{"compound": "tetragonal Hf2NbIn", "space_group": "P4/mmm", "system": "(0 0 1)-oriented surface", "method": "r²SCAN", "surface energy σ [J m-2]": 1.53}
{"compound": "tetragonal ZnMnGa4S8", "space_group": "P-4", "method": "r2SCAN+rVV10", "formation energy from the elements [eV per atom]": -0.90}
{"compound": "tetragonal NaMgBi2", "space_group": "I4/mmm", "method": "r2SCAN+rVV10", "formation energy from the elements [eV per atom]": -0.27}
{"compound": "hexagonal InTi3N2", "space_group": "P6_3/mmc", "method": "r²SCAN", "bulk resistivity times mean free path, ρ0λ [10⁻¹⁶ Ω m²]": 17.3, "best-axis ρλ product [10⁻¹⁶ Ω m²]": 15.7, "resistivity–mean free path product along the least favorable axis [10⁻¹⁶ Ω m²]": 22.0, "spin polarization of the current (negative for minority spin) [%]": 0.00}
{"compound": "orthorhombic TaCoNi2", "space_group": "Pmmn", "method": "r²SCAN", "density [g/cm3]": 12.33, "decomposition energy (negative if stable) [meV per atom]": 3, "cohesive energy (E_coh) [eV per atom]": 5.73, "total DOS at the Fermi energy [per eV per atom]": 0.39}
{"compound": "CuSn4S8", "space_group": "F-43m", "system": "(211) surface", "method": "r²SCAN", "surface energy σ [J m-2]": 0.18}
{"compound": "monoclinic HgTeO4", "space_group": "P2/c", "method": "HSE", "remark": "without LO-TO splitting", "highest optical phonon frequency at Γ [cm-1]": 804}
{"compound": "CuPt-ordered Ga0.5Al0.5As", "space_group": "R3m", "method": "r2SCAN+rVV10", "bulk modulus K [GPa]": 76}
{"compound": "hexagonal LaNi2Al3", "space_group": "P6/mmm", "method": "r²SCAN", "cell volume per atom [A^3/atom]": 16.8, "experimental value": "LaNi2Al3 (Cmcm): volume = 17.06 Å³/atom (diffraction)"}
{"compound": "L12 YIn3", "method": "isotropic Eliashberg theory in r2SCAN", "r2SCAN-based critical temperature within the isotropic Migdal–Eliashberg formalism [K]": 1.0, "experimental value": "superconducting temperature = 0.825 K (by heat capacity, on a single crystal)"}
{"compound": "tetragonal SmCuSb2", "space_group": "P4/nmm", "method": "r²SCAN", "formation energy from the elements [eV per atom]": -0.76}
{"compound": "hexagonal BaPd2In3", "space_group": "P6/mmm", "method": "r²SCAN", "ωp,mid/ωp,max (principal values)": 0.82, "solar absorptivity of a planar surface [%]": 33, "light transmittance τv of a layer of thickness 10 nm under daylight illumination [%]": 45, "negative of the ratio of the real to the imaginary part of the permittivity at 633 nm": 1.00, "633 nm reflectivity [%]": 66, "ΔR between polarizations at 633 nm [points]": 14}
{"compound": "monoclinic Ca2Zr3O8", "space_group": "C2/m", "system": "temperature: 300, mass of: Ca, mass: 160.0", "method": "Boltzmann equation in r2SCAN, with Ca's mass set to 160", "directionally averaged κL at room temperature from the r2SCAN phonon BTE with one element's mass altered [W/m·K]": 5.38, "largest principal value of the r2SCAN BTE lattice thermal conductivity tensor at room temperature with the mass of one element artificially altered [W/m·K]": 6.28, "lowest directional κL at room temperature (r2SCAN, phonon BTE, mass of one element altered) [W/m·K]": 4.53, "ratio of maximum to minimum directional lattice thermal conductivity at room temperature from the Boltzmann transport equation with r2SCAN and an altered atomic mass for one element": 1.39, "isotopically pure average lattice thermal conductivity at room temperature (r2SCAN, BTE, one element's mass changed) [W/m·K]": 5.44, "mean phonon Γ/ω at room temperature (r2SCAN BTE, atomic mass of one species altered) [%]": 2.08}
{"compound": "monoclinic C6H2F4", "space_group": "P2_1/c", "method": "vdW-DF2", "density [g/cm3]": 1.82, "decomposition energy (negative if stable) [meV per atom]": 256}
{"compound": "monoclinic Ba2GeTe2Se2", "space_group": "P2_1/m", "system": "(0 1 1)-oriented surface", "method": "r2SCAN+rVV10", "surface energy σ [J m-2]": 0.38}
{"compound": "tetragonal Al8Si", "space_group": "I4/mmm", "method": "phonons alone in r2SCAN, at 300 K", "electronic mean free path ℓ at room temperature from r²SCAN, with any spin–orbit coupling correction included [nm]": 15.1, "phonon-limited electrical resistivity at room temperature [uOhm cm]": 4.37}
{"compound": "Hg2GeSiP4", "space_group": "I-4", "system": "gap: HSE06, wavelength: 589, thickness: 500", "method": "r2SCAN with independent particles and HSE06's gap, at long wavelengths", "static refractive index in the independent-particle approximation": 3.432, "Δn(ω→0) in the IPA": 0.044}
{"compound": "monoclinic Na2ZrTeO6", "space_group": "P2_1/c", "system": "(1 0 0)-oriented surface", "method": "r²SCAN", "surface energy σ [J m-2]": 1.41}
{"compound": "trigonal V2NH", "space_group": "P-3m1", "method": "r²SCAN", "net magnetic moment μ [Bohr magnetons per atom]": 0.00}
{"compound": "orthorhombic NaPdF3", "space_group": "Pnma", "method": "r²SCAN", "largest local moment [μ_B]": 1.31, "μ_0M_s [T]": 0.00, "ferromagnetic stabilization energy relative to the lowest competing magnetic order [meV per magnetic atom]": -152}
{"compound": "tetragonal Hf2Ta2Rh", "space_group": "I4/mmm", "method": "r2SCAN, for the best-conducting or the mean polarisation", "remark": "above a zero of ε1 at 3.60 eV that is too damped to count", "lowest plasmon resonance energy (max-conductivity or avg. polarization) [eV]": 20.11}
{"compound": "rhombohedral AlSiS", "space_group": "R-3m", "system": "temperature: 900, bands: hse06, carriers: electrons, doping: 19", "method": "AMSET without the carriers' screening of phonons (r2SCAN's bands fitted to HSE06's, with spin-orbit coupling)", "AMSET-calculated electron mobility μe at 900 K [cm² V⁻¹ s⁻¹]": 19, "AMSET electron mobility along the second-best axis at 900 K [cm² V⁻¹ s⁻¹]": 21, "fraction of electron scattering due to polar phonons in the pure crystal at 900 K [%]": 80, "polar optical phonon scattering rate of electrons in the pure crystal at 900 K [per ps]": 117.8, "electron mobility at n = 10¹⁹ cm⁻³ and 900 K (AMSET) [cm² V⁻¹ s⁻¹]": 16, "electrical conductivity at an electron concentration of 10¹⁹ cm⁻³ and 900 K (AMSET) [S/cm]": 26}
{"compound": "orthorhombic Ca6Rh2In", "space_group": "Immm", "method": "r²SCAN", "bulk modulus K [GPa]": 35}
{"compound": "Mg3FeO4", "space_group": "C2/m", "system": "element: Mg", "method": "harmonic phonons (r2SCAN+U, with PBEsol+U's Born charges)", "lowest optical phonon frequency at Γ from r2SCAN+U (negative if imaginary) [cm-1]": 142, "highest zone-centre mode frequency from r²SCAN+U, neglecting LO–TO splitting [cm-1]": 670, "lowest phonon frequency at cell-doubling wave vectors (r2SCAN+U, negative if imaginary) [cm-1]": 69, "imaginary soft-mode frequency from r2SCAN with a Hubbard U correction (most negative value, 0 if none) [cm-1]": 0, "upper limit of the r²SCAN+U phonon spectrum [cm-1]": 699, "r²SCAN+U mean phonon frequency ⟨ω⟩ [cm-1]": 369}
{"compound": "orthorhombic CdPt3O6", "space_group": "Cmmm", "method": "r²SCAN", "density [g/cm3]": 11.23, "decomposition energy (negative if stable) [meV per atom]": -60, "cohesive energy (E_coh) [eV per atom]": 4.35}
{"compound": "monoclinic CoTi4S8", "space_group": "C2/m", "method": "r²SCAN", "spectral width of the hyperbolic region [eV]": 0.00, "chroma √(a*² + b*²)": 3, "CIE L*": 66, "a* (CIE 1976 L*a*b*)": 1, "b*": 3, "lowest of the three principal plasma energies [eV]": 1.28}
{"compound": "monoclinic Na2H4TeO6", "space_group": "C2/c", "method": "r²SCAN", "clamped-ion dielectric permittivity ε(∞)": 2.60}
{"compound": "orthorhombic CsAgThS3", "space_group": "Cmcm", "system": "(0 4 1)-oriented surface", "method": "r2SCAN+rVV10", "surface energy σ [J m-2]": 0.52}
{"compound": "m-HfO2", "method": "r²SCAN", "net magnetic moment μ [Bohr magnetons per atom]": 0.00}
{"compound": "HfTe5", "space_group": "Cmcm", "method": "r2SCAN+D4", "net magnetic moment μ [Bohr magnetons per atom]": 0.00}
{"compound": "tetragonal AgGa3As2Se2", "space_group": "P-4m2", "method": "r2SCAN+rVV10", "computed band-gap energy [eV]": 0.47}
{"compound": "trigonal SrCo2(PO4)2", "space_group": "P-3", "method": "r2SCAN+U", "shear modulus of elasticity [GPa]": 25, "E-modulus [GPa]": 69}